DFT results

DFT-PBEsol gives S substituting for O (S_O) in KTaO3 [Pm-3m, No. 221] (2.38% S) a calculated widest gap near the Fermi level of 1.645 eV and a calculated gap between filled and empty levels of 1.645 eV. In the lab, undoped KTaO3 (Pm-3m) shows a band gap of 3.55 eV (295 K, spectroscopic ellipsometry).

DFT-PBEsol gives Si substituting for P (Si_P) (site 2 of 2) in GaAl6P4As3 [Imm2, No. 44] (1 in 8) a calculated widest gap near the Fermi level of 0.844 eV and a calculated gap between filled and empty levels of 0.000 eV.

DFT-r2SCAN gives neutral antisite Sb on the Ga sublattice (Sb_Ga) (next to 2 P and 2 Sb) in In3Ga3P2Sb4 [Cm, No. 8] (36-atom cell, from the pure elements) a defect formation energy of 1.06 eV.

r²SCAN+SOC gives the (100) surface of Sc5SnTe5 [C2/m] (18.4 Å film) a work function of 3.84 eV.

GW (G₀W₀@r²SCAN) predicts that MgBeGe2P4 [C2, No. 5] has an onset of strong absorption (10 per μm) of 2.919 eV, a reflectance at 589 nm of 28.12 %, a refractive index at 589 nm of 3.258, an extinction coefficient at 589 nm of 0.002, a refractive index at 193 nm of 2.062 and an extinction coefficient at 193 nm of 2.819.

DFT (LDA) gives a neutral In-on-Al antisite in In2GaAl3As6 [P31m] (36-atom cell, from the pure elements) (remark: doubtful: it includes the strain energy of another functional's geometry) a defect formation energy of 0.42 eV.

Stillinger-Weber (force field) predicts that ordered Cd0.5Zn0.5S0.75Te0.25 [R3m, No. 160] has a shear modulus (Hill average) of 32.99 GPa, a Young's modulus (Hill average) of 87.57 GPa, an elastic constant C11 of 146.3 GPa, an elastic constant C12 of 66.27 GPa, an elastic constant C13 of 55.36 GPa and an elastic constant C33 of 119.7 GPa.

DFT-r2SCAN predicts that Ga substituting for Sn (Ga_Sn) in A15 Mo3Sn [Pm-3n, No. 223] (1 in 8) has a density of states within about 0.4 eV of the Fermi level of 0.540 states/eV per atom.

DFT-r2SCAN predicts that the (11-20) surface of Fe3Co2Ni [P3m1] (3.7 Å film) (remark: not the ground state) has a net moment of 2.28 μB per atom.

DFT-HSE06 predicts that Zr2PdPtIn4 [P4/mmm, No. 123] has a density of states within about 0.4 eV of the Fermi level of 0.354 states/eV per atom.

HSE12 predicts that VCl2I [Cmcm] has a largest spin moment on one atom of 1.930 μB.

DFT-HSE06 predicts that the (110) face of Y2ScAg [P4/mmm, No. 123] (4.9 Å film) has a calculated band gap of 0.00 eV.

MACE-MPA-0 (machine-learned potential) gives a neutral interstitial C atom (C_i) in Ir5Co4 [I4/mmm, No. 139] (27-atom cell, from the pure elements) (remark: not the ground state) a defect formation energy of 1.03 eV.

DFT-HSE06 gives Ta3NbMo2 [P4/mmm] (remark: doubtful: it includes the strain energy of another functional's geometry) an energy of formation of -0.14 eV per atom.

DFT-PBEsol predicts that Cu3Ag4AuAl [Cm, No. 8] has a volume of 14.8 Å³ per atom.

DFT (LDA) predicts that W substituting for Ti (W_Ti) (14-fold site) in ordered TiPtCuIn0.5Al0.5 [P-4m2, No. 115] (1 in 8) (remark: doubtful: it includes the strain energy of another functional's geometry) has a substitution energy of 2.47 eV.

HSEsol gives La3Pt2NiZnSn2 [Amm2, No. 38] a density of states within about 0.2 eV of the Fermi level of 0.521 states/eV per atom.

MS-PBEl predicts that Sc9ZrIn2 [P4/mmm, No. 123] has a density of states within about 0.4 eV of the Fermi level of 1.282 states/eV per atom.

HISS gives the (10-10) face of ordered W0.625Mo0.375 [R32, No. 155] (6.1 Å film) a density of states within about 0.2 eV of the Fermi level of 0.667 states/eV per atom.

DFT-r2SCAN predicts that a neutral vacancy on the Zn sublattice (V_Zn) (site 2 of 2) in ordered Mg0.5Cd0.25Zn0.25S [P3m1, No. 156] (48-atom cell) has a net spin moment of the cell of 1.945 μB and a largest spin moment on one atom of 0.284 μB.

N12 predicts that LiC2HO2 [P-1, No. 2] has a volume of 9.8 Å³ per atom. Experiment gives it a volume of 9.79 Å³/atom (120 K, diffraction).

DFT-r2SCAN gives a neutral Ga vacancy (site 2 of 2) in InGaSb2 [C222] (36-atom cell) a mean outward shift of the defect site's first shell of neighbours of 0.154 Å and a largest shift of a host atom of 0.228 Å.

DFT-r2SCAN predicts that Li2MnTeO6 [R3] has a lattice constant a of 4.980 Å and a lattice constant c of 13.09 Å.

DFT-r2SCAN gives Ir substituting for Cu in CuAlTe2 [I-42d] (1 in 8) a lattice constant a of 6.028 Å, a lattice constant c of 12.08 Å, a mean distance from the doped site to its 4 nearest neighbours of 2.573 Å and a change in volume per atom of 0.020 %.

DFT-r2SCAN predicts that neutral antisite Cu on the Au sublattice (Cu_Au) (next to 8 Au and 2 Cu) in SrAu11Cu [P-1, No. 2] (26-atom cell) (remark: doubtful) has a density of states within about 0.4 eV of the Fermi level of 0.244 states/eV per atom.

DFT-r2SCAN predicts that the (001) surface of Co2Pt [I41/amd] (5.5 Å film) (remark: doubtful) has a net moment of 1.50 μB per atom.

HSEsol gives CoPtNi3 [R3m, No. 160] a net moment of 0.95 μB per atom.

PET-OMAD-S (machine-learned potential) gives Sc2HfZn6 [P6/mmm, No. 191] a volume of 16.4 Å³ per atom.

r²SCAN+SOC gives the (001) face of La2Pd2Au3 [C2/m, No. 12] (20.1 Å film) a density of states within about 0.2 eV of the Fermi level of 0.440 states/eV per atom.

DFT-r2SCAN gives the (110) face of L21 MnRu2Sn (8.7 Å film) (remark: not the ground state) a calculated band gap of 0.00 eV.

PET-OMat-S (machine-learned potential) predicts that the (100) surface of V4W5 [I4/mmm] (9.2 Å film) has a surface energy of 3.19 J/m².

DSH predicts that Gd2S3-type Y2O3 has a calculated band gap of 5.43 eV. When Y2O3 (Ia-3) is measured, the band gap is 5.6 eV (approximate).